DFT-r2SCAN gives Se on the S site (Se_S) (site 2 of 10) in triclinic silver zinc indium sulfide (AgZn₃InS₅) [P1, triclinic] (1 out of 20) a theoretical largest spacing between adjacent energy levels near the Fermi level of 1.669 eV and a theoretical HOMO-LUMO energy gap ΔEHL of 1.669 eV.
DFT-r2SCAN predicts that tetragonal YCu₂BiO₂Se₂ [P4mm, tetragonal] has a theoretical largest spacing between adjacent energy levels near the Fermi level of 0.811 eV and a theoretical HOMO-LUMO energy gap ΔEHL of 0.811 eV.
LC-ωPBE gives a neutral Hf self-interstitial (Hfᵢ) in cubic intermetallic HfAuAl [F4̄3m, cubic] (48-atom supercell) (remark: doubtful: the k-mesh, or the interpolation on it, may be too coarse) a theoretical largest spacing between adjacent energy levels near the Fermi level of 2.954 eV and a theoretical HOMO-LUMO energy gap ΔEHL of 2.954 eV.
AK13 gives monoclinic Ge₈SSe₅Te₂ [Pm, monoclinic] a theoretical largest spacing between adjacent energy levels near the Fermi level of 1.247 eV and a theoretical HOMO-LUMO energy gap ΔEHL of 1.247 eV.
DFT-HSE06 gives monoclinic Ag₂SiS₃ [P2₁/c, monoclinic] a theoretical largest spacing between adjacent energy levels near the Fermi level of 2.533 eV and a theoretical HOMO-LUMO energy gap ΔEHL of 2.533 eV.
r2SCANh gives Hf on the Mo site (Hf_Mo) in Chevrel-phase Mo₃Te₄ (1 out of 12) a theoretical largest spacing between adjacent energy levels near the Fermi level of 0.288 eV. Experiment gives undoped Mo3Te4 (hR15, R-3) a band gap of 0 eV (a metal, no gap).
DFT-HSE06 gives orthorhombic YSeF [Pnma, orthorhombic] a theoretical largest spacing between adjacent energy levels near the Fermi level of 3.383 eV and a theoretical HOMO-LUMO energy gap ΔEHL of 3.383 eV.
B1WC predicts that a neutral Al antisite on the In site (Al_In) in orthorhombic In₂Al₂P₃As [Cmm2, orthorhombic] (32-atom supercell) has a theoretical largest spacing between adjacent energy levels near the Fermi level of 2.027 eV and a theoretical HOMO-LUMO energy gap ΔEHL of 2.027 eV.
RS-DDH predicts that Ti on the Bi site (Ti_Bi) (site 1 of 2) in orthorhombic strontium bismuth oxide (Sr₂Bi₂O₇) [Imma, orthorhombic] (1 out of 8) has a theoretical largest spacing between adjacent energy levels near the Fermi level of 2.452 eV, a theoretical HOMO-LUMO energy gap ΔEHL of 2.452 eV, a total spin moment ms of the cell of 1 Bohr magnetons and a largest single-site spin moment (m_max) of 0.811 Bohr magnetons.
DFT (LDA) gives tetragonal cadmium indium oxide (CdIn₂O₄) [I4₁/amd, tetragonal] a theoretical largest spacing between adjacent energy levels near the Fermi level of 0.893 eV and a theoretical HOMO-LUMO energy gap ΔEHL of 0.893 eV.
DFT-HSE06 predicts that trigonal magnesium cadmium zinc sulfide (Mg₃CdZn₄S₈) [P3m1, trigonal] has a theoretical largest spacing between adjacent energy levels near the Fermi level of 2.891 eV and a theoretical HOMO-LUMO energy gap ΔEHL of 2.891 eV.
DFT-r2SCAN gives rhombohedral barium lanthanum ruthenium oxide (Ba₂LaRuO₆) [R3̄, rhombohedral] (remark: not the ground state) a theoretical largest spacing between adjacent energy levels near the Fermi level of 1.007 eV and a theoretical HOMO-LUMO energy gap ΔEHL of 1.007 eV.
DFT-HSE06 gives a neutral F interstitial (Fᵢ) in trigonal AcHgO₆I [P312, trigonal] (27-atom supercell) a theoretical largest spacing between adjacent energy levels near the Fermi level of 2.410 eV, a theoretical HOMO-LUMO energy gap ΔEHL of 0.400 eV, a total spin moment ms of the cell of 1 Bohr magnetons and a largest single-site spin moment (m_max) of 0.151 Bohr magnetons.
MS2 gives wolframite InTaO4 [P2/c] a theoretical largest spacing between adjacent energy levels near the Fermi level of 3.983 eV and a theoretical HOMO-LUMO energy gap ΔEHL of 3.983 eV.
DFT-HSE06 predicts that Co substituting for Cu in CaCu2O2 [I41/amd] (25% Co) has a theoretical largest spacing between adjacent energy levels near the Fermi level of 2.160 eV, a theoretical HOMO-LUMO energy gap ΔEHL of 2.160 eV, a total spin moment ms of the cell of 2 Bohr magnetons and a largest single-site spin moment (m_max) of 1.799 Bohr magnetons.
SOGGA gives a neutral Sc vacancy (V_Sc) (site 2 of 2) in rhombohedral lanthanum scandium oxide (La₃ScO₆) [R3̄, rhombohedral] (40-atom supercell) a theoretical largest spacing between adjacent energy levels near the Fermi level of 4.005 eV and a theoretical HOMO-LUMO energy gap ΔEHL of 0.000 eV.
M05 predicts that RbCrSe2 [P-3m1] has a theoretical largest spacing between adjacent energy levels near the Fermi level of 2.130 eV, a theoretical HOMO-LUMO energy gap ΔEHL of 2.130 eV and a largest single-site spin moment (m_max) of 3.368 Bohr magnetons.
PBE0 gives Sb substituting for In (next to 2 P and 2 Te) in AgIn3P2Te2 [P-4m2] (1 in 12) a theoretical largest spacing between adjacent energy levels near the Fermi level of 0.799 eV and a theoretical HOMO-LUMO energy gap ΔEHL of 0.799 eV.
vdW-DF3-opt1 predicts that a neutral S-on-Te antisite (site 1 of 5) in Ge7S2Te5 [Cm] (56-atom cell) has a theoretical largest spacing between adjacent energy levels near the Fermi level of 0.490 eV and a theoretical HOMO-LUMO energy gap ΔEHL of 0.490 eV.
DFT-PBEsol gives Ga on the In site (Ga_In) in 3R-CuInO₂ (1 out of 7) a theoretical largest spacing between adjacent energy levels near the Fermi level of 0.388 eV and a theoretical HOMO-LUMO energy gap ΔEHL of 0.388 eV.
PBE0-1/3 gives Sb on the Mo site (Sb_Mo) in hexagonal nickel molybdenum oxide (Ni₂Mo₃O₈) [P6₃mc, hexagonal] (1 out of 6) a theoretical largest spacing between adjacent energy levels near the Fermi level of 2.577 eV, a theoretical HOMO-LUMO energy gap ΔEHL of 2.577 eV, a total spin moment ms of the cell of 7 Bohr magnetons and a largest single-site spin moment (m_max) of 1.803 Bohr magnetons. As measured, undoped Ni2Mo3O8 (polar hexagonal A2Mo3O8 (kamiokite type), P63mc) has a band gap of 1.7 eV (single crystal, optical transmittance).
DFT-HSE06 predicts that a neutral Rb vacancy (V_Rb) in rhombohedral rubidium magnesium antimonide (RbMg₄Sb₃) [R3̄m, rhombohedral] (32-atom supercell) has a theoretical largest spacing between adjacent energy levels near the Fermi level of 1.110 eV and a theoretical HOMO-LUMO energy gap ΔEHL of 0.000 eV.
r2SCAN+rVV10 gives monoclinic strontium calcium lead selenide (Sr₂CaPbSe₄) [P2/m, monoclinic] a theoretical largest spacing between adjacent energy levels near the Fermi level of 2.533 eV and a theoretical HOMO-LUMO energy gap ΔEHL of 2.533 eV.
mBJ gives a neutral H vacancy in KH [Fm-3m] (32-atom cell) (remark: doubtful) a theoretical largest spacing between adjacent energy levels near the Fermi level of 3.194 eV.